PBEsol gives ordered Ta0.5Nb0.5Co2 in F-43m (+1% uniaxial strain along [001]) a density of 11.45 g/cm³, a mean distance to the nearest neighbour of 2.479 Å, a shortest distance from Nb to its first shell of neighbours of 2.753 Å, a longest distance from Nb to its first shell of neighbours of 2.884 Å and a mean transverse strain of -0.310 %.
PBE+D3(BJ) gives SnMoSSe3 in P3m1 a density of 6.241 g/cm³, a mean distance to the nearest neighbour of 2.595 Å, a lattice constant a of 3.479 Å, a lattice constant c of 12.28 Å and a mean distance from the Sn site to its 6 nearest neighbours of 2.636 Å.
PBE+D3(BJ) gives ordered WVS2.5Se1.5 in P3m1 a density of 6.688 g/cm³, a mean distance to the nearest neighbour of 2.416 Å, a lattice constant a of 3.192 Å, a lattice constant c of 24.39 Å and a mean distance from the V site to its 6 nearest neighbours of 2.431 Å.
rev-vdW-DF2 predicts that SnGeSe2 in Pmn21 has a density of 5.721 g/cm³, a mean distance to the nearest neighbour of 2.688 Å, a lattice constant a of 4.031 Å, a lattice constant b of 11.28 Å, a lattice constant c of 4.458 Å and a mean distance from the Se site to its 3 nearest neighbours of 2.710 Å.
r2SCAN gives scheelite-type BaWO4 in I41/a a density of 6.323 g/cm³, a mean distance to the nearest neighbour of 1.952 Å, a lattice constant a of 5.653 Å, a lattice constant c of 12.66 Å and a mean distance from the Ba site to its 8 nearest neighbours of 2.765 Å. Experiment gives it a density of 6.35 g/cm³ (tetragonal) and a = 5.615, c = 12.733 Å (powder, diffraction).
PBE+D3(BJ) predicts that SnMo2ReS8 in P3m1 has a density of 5.651 g/cm³, a mean distance to the nearest neighbour of 2.444 Å, a lattice constant a of 3.284 Å, a lattice constant c of 23.70 Å and a mean distance from the Sn site to its 6 nearest neighbours of 2.525 Å.
r2SCAN gives Nb5C6 in P6_3/mcm a density of 6.741 g/cm³, a mean distance to the nearest neighbour of 2.212 Å, a lattice constant a of 5.499 Å, a lattice constant c of 10.10 Å and a mean distance from the C site to its 5 nearest neighbours of 2.212 Å.
PBE predicts that Mn3Co3S8 in R-3m has a density of 4.574 g/cm³, a mean distance to the nearest neighbour of 2.202 Å, a lattice constant a of 6.725 Å, a lattice constant c of 16.63 Å and a mean distance from the S site to its 4 nearest neighbours of 2.291 Å.
r2SCAN gives TaVO5 in Pmc2_1 a density of 4.845 g/cm³, a mean distance to the nearest neighbour of 1.782 Å, a lattice constant a of 3.414 Å, a lattice constant b of 5.154 Å, a lattice constant c of 12.15 Å and a mean distance from the V site to its 5 nearest neighbours of 1.808 Å.
PBEsol predicts that TaWCN in P3m1 has a density of 15.44 g/cm³, a mean distance to the nearest neighbour of 2.186 Å, a lattice constant a of 2.913 Å, a lattice constant c of 5.718 Å and a mean distance from the W site to its 6 nearest neighbours of 2.169 Å.
PBEsol gives spinel cobalt chromite (-2.4% biaxial strain in the (001) plane) a density of 5.374 g/cm³, a mean distance to the nearest neighbour of 1.952 Å, a shortest distance from Co to its first shell of neighbours of 1.944 Å, a longest distance from Co to its first shell of neighbours of 1.944 Å and a strain normal to the (001) plane of 2.818 %. In the lab, unstrained CoCr2O4 (cubic, Fd-3m) shows a density of 5.14 g/cm³.
PBEsol predicts that ordered Al0.2Sc0.8N in I4/m has a density of 4.301 g/cm³, a mean distance to the nearest neighbour of 2.155 Å, a lattice constant a of 6.947 Å, a lattice constant c of 4.429 Å and a mean distance from the Al site to its 6 nearest neighbours of 2.157 Å.
PBE gives ordered In0.5Al0.5P0.5Sb0.5 in P3m1 a density of 4.375 g/cm³, a mean distance to the nearest neighbour of 2.584 Å, a lattice constant a of 4.254 Å, a lattice constant c of 7.134 Å and a mean distance from the In site to its 4 nearest neighbours of 2.709 Å.
PBE predicts that spinel cadmium chromium selenide in Fd-3m has a density of 5.517 g/cm³, a mean distance to the nearest neighbour of 2.570 Å, a lattice constant a of 10.86 Å and a mean distance from the Cd site to its 4 nearest neighbours of 2.647 Å. In the lab, it shows a density of 5.702 g/cm³ (spinel, X-ray density) and a = 10.733 Å (single crystal, single-crystal X-ray diffraction).
r2SCAN predicts that AlMo in Cmmm has a density of 6.539 g/cm³, a mean distance to the nearest neighbour of 2.680 Å, a lattice constant a of 3.220 Å, a lattice constant b of 4.427 Å, a lattice constant c of 13.14 Å and a mean distance from the Al site to its 8 nearest neighbours of 2.735 Å.
PBE+D3(BJ) predicts that tin disulfide in P6_3/mmc has a density of 4.616 g/cm³, a mean distance to the nearest neighbour of 2.631 Å, a lattice constant a of 3.597 Å and a shortest distance from Sn to another atom of 2.631 Å. Experimentally, SnS2 (P-3m1) has a density of 4.5 g/cm³ (288 to 298 K).
PBEsol gives Pb3Hf2SnO9 in P4mm a density of 9.816 g/cm³, a mean distance to the nearest neighbour of 2.139 Å, a lattice constant a of 4.110 Å and a mean distance from the Hf site to its 6 nearest neighbours of 2.074 Å.
rev-vdW-DF2 predicts that GaBAs2 in P-6m2 has a density of 4.086 g/cm³, a mean distance to the nearest neighbour of 2.190 Å, a lattice constant a of 3.793 Å, a lattice constant c of 7.516 Å and a mean distance from the As site to its 3 nearest neighbours of 2.190 Å.
PBEsol gives B20 ruthenium monosilicide a density of 8.314 g/cm³, a mean distance to the nearest neighbour of 2.380 Å, a lattice constant a of 4.690 Å and a mean distance from the Ru site to its 4 nearest neighbours of 2.404 Å. Experimentally, it has a density of 8.25 g/cm³ (FeSi type) and a = 4.7 Å (cubic, T^4).
PBE+D3(BJ) gives ordered W0.5Mo0.5PBr in P-6m2 a density of 7.881 g/cm³, a mean distance to the nearest neighbour of 2.540 Å, a lattice constant a of 3.158 Å, a lattice constant c of 12.24 Å and a mean distance from the Br site to its 3 nearest neighbours of 2.646 Å.
PBE gives NbZr2O6 in Immm a density of 6.274 g/cm³, a mean distance to the nearest neighbour of 2.185 Å, a lattice constant a of 3.596 Å, a lattice constant b of 5.062 Å, a lattice constant c of 10.80 Å and a mean distance from the Nb site to its 8 nearest neighbours of 2.179 Å.
r2SCAN predicts that cubic double perovskite Rb2AgSbBr6 has a density of 4.199 g/cm³, a mean distance to the nearest neighbour of 3.022 Å, a lattice constant a of 11.16 Å and a mean distance from the Rb site to its 12 nearest neighbours of 3.948 Å.
PBEsol gives BaPdAgIn2 in I4mm a density of 7.753 g/cm³, a mean distance to the nearest neighbour of 2.883 Å, a lattice constant a of 4.580 Å and a mean distance from the Pd site to its 5 nearest neighbours of 2.728 Å.
PBEsol predicts that Sn2ZnS2Se in Imm2 has a density of 4.713 g/cm³, a mean distance to the nearest neighbour of 2.468 Å, a lattice constant a of 4.071 Å, a lattice constant b of 11.42 Å, a lattice constant c of 6.757 Å and a mean distance from the Sn site to its 4 nearest neighbours of 2.765 Å.